First-principles data

1. C6N6Se3 (P21/m): rVV10 volume 16 Å³ per atom [expt.: C6N6Se3 (Pbca): volume 20.38 Å³/atom (diffraction)]
2. C5H5NO (P41212, No. 92), at 2 GPa: r2SCAN+D3(BJ) volume 8 Å³ per atom [expt.: C5H5NO (P41212) at ambient pressure: volume 8.73 Å³/atom (295 K, diffraction)]
3. CrCo2CuN (P4/mmm): PBEsol volume 10 Å³ per atom
4. TaTiCo2 (P4/mmm), -3% uniaxial strain along [001]: r2SCAN volume 13 Å³ per atom
5. TlAu2PO4 (I-42m, No. 121): r2SCAN volume 15 Å³ per atom
6. Ga4Al2As3Sb3 (P3m1, No. 156), -1.5% biaxial strain in the (0001) plane: PBEsol volume 25 Å³ per atom
7. Ba5P2OSe (P4/mmm, No. 123): MS1 volume 34 Å³ per atom
8. In5BAs6 (Pm, No. 6), +1% biaxial strain in the (001) plane: PBEsol volume 26 Å³ per atom
9. C4H8Cl2N8Zn (P21/c): rVV10 volume 12 Å³ per atom [expt.: volume 12.12 Å³/atom (293 K, diffraction)]
10. LuNi4Ga2Al (R-3m, No. 166): SevenNet-0 (machine-learned potential) volume 14 Å³ per atom
11. MgAl10O16 (R3m, No. 160), +1.6% uniaxial strain along [1-100]: rigid-ion Morse (force field) volume 9 Å³ per atom
12. ordered In0.625Ga0.375P0.5As0.5 (Cm, No. 8), +0.5% biaxial strain in the (010) plane: HSE06 volume 25 Å³ per atom
13. Sr2PtLi (R3m): r2SCAN volume 33 Å³ per atom
14. NiO (R-3m, No. 166), -0.75% uniaxial strain along [1-100]: rigid-ion Morse (force field) volume 9 Å³ per atom [expt.: unstrained NiO (Fm-3m): volume 9.11 Å³/atom (diffraction)]
15. Sn3Pb5O8 (I4mm): PBEsol volume 19 Å³ per atom
16. UNiSb2 (P4/nmm, No. 129): BEEF-vdW (remark: not the ground state) volume 22 Å³ per atom
17. AgCu2In5 (Cm, No. 8), -2.4% biaxial strain in the (001) plane: PET-OMAD-S (machine-learned potential) volume 20 Å³ per atom
18. PuAu5 (P6/mmm, No. 191): HSE06 (remark: doubtful: the cell may not be fully relaxed) volume 21 Å³ per atom
19. AlVO3 (C2/m, No. 12), spins parallel: LDA volume 9 Å³ per atom
20. ordered In0.5Al0.5P0.5Sb0.5 (P2221, No. 17): PBE0-1/3 volume 27 Å³ per atom
21. SnS (P21/m), +2% biaxial strain in the (001) plane: r2SCAN+rVV10 volume 25 Å³ per atom [expt.: unstrained SnS (Pnma): volume 24.54 Å³/atom (diffraction)]
22. AlGaSe3 (Pmm2, No. 25): HSE06 volume 26 Å³ per atom
23. TiCo4Al3 (I4/mmm, No. 139), at 6 GPa: r2SCAN volume 11 Å³ per atom
24. Ni3PdPt4Pb4 (I4mm, No. 107), -3% biaxial strain in the (100) plane: r2SCAN volume 17 Å³ per atom